rhombohedral CaCl3In (R3m, no. 160) / PET-OMAD-S (machine-learned potential) / lowest optical phonon at the zone centre (negative if imaginary): 37.22 cm⁻¹
orthorhombic Ca2MnO3 (Immm, no. 71), +3.6% uniaxial strain along [010], other dimensions held / HSE06 / largest spin moment on one atom: 4.566 μB
CaAuZn2Ga (I4mm), on the lattice of SrAuZn2Ga / PET-OMat-S (machine-learned potential) / bulk modulus: 49 GPa
monoclinic C8H10N2O3 (Cc, no. 9), at 8 GPa / r2SCAN+D3(BJ) / lattice constant a: 13.02 Å / lattice constant b: 7.699 Å / lattice constant c: 6.992 Å / density: 1.875 g/cm³ / mean distance to the nearest neighbour: 1.130 Å / shortest distance from N to its first shell of neighbours: 1.025 Å [experimental value: C8H10N2O3 (Cc): a = 14.15, b = 9.285, c = 8.108 Å (single crystal, 223 K, single-crystal X-ray diffraction, on the paper's own axes)]
cubic BiRhS (P2_13, no. 198), at 3 GPa / HSE06 / calculated band gap: 0.95 eV
Sn2GePb (P-6m2) / PET-OMAD-S (machine-learned potential) / shear modulus (Hill average): 15.85 GPa / Young's modulus (Hill average): 42.00 GPa / elastic constant C11: 61.06 GPa / elastic constant C12: 31.26 GPa / elastic constant C13: 25.91 GPa / elastic constant C33: 72.36 GPa
tetragonal AlCrF6 (P4/mmm, no. 123), spins parallel / PBEsol / net magnetic moment: 0.38 μB per atom
cubic CdHg2La (Fm-3m, no. 225), on the lattice of LaHg2Tl / PET-MAD-S 1.6 (machine-learned potential) / bulk modulus: 46 GPa
scheelite-type lead tungstate, +1% uniaxial strain along [001] / LDA / hole mass (harmonic mean over directions): 1.557 m_e
triclinic CaO10SrTi4 (P1, no. 1), -1% biaxial strain in the (100) plane / HSE12 / calculated band gap: 5.12 eV
tetragonal GaTi3 (I4/mmm, no. 139) / r2SCAN / lattice constant a: 3.899 Å / lattice constant c: 8.548 Å / density: 5.451 g/cm³ / mean distance to the nearest neighbour: 2.757 Å / shortest distance from Ti to its first shell of neighbours: 2.757 Å / longest distance from Ti to its first shell of neighbours: 2.893 Å
alpha-cristobalite GeO2 (P41212) / PBEsol / lowest optical phonon at the zone centre (negative if imaginary): 71.29 cm⁻¹ / mean electronic relative permittivity: 2.960 / long-wavelength refractive index (mean over directions): 1.720 / birefringence (extraordinary less ordinary index): -0.008 [experimental value: GeO2 (P42/mnm): electronic permittivity = 4.4 (along c); GeO2 (amorphous): refractive index = 1.607 (at 589 nm); GeO2 (hexagonal, P3121): size of the birefringence = 0.04]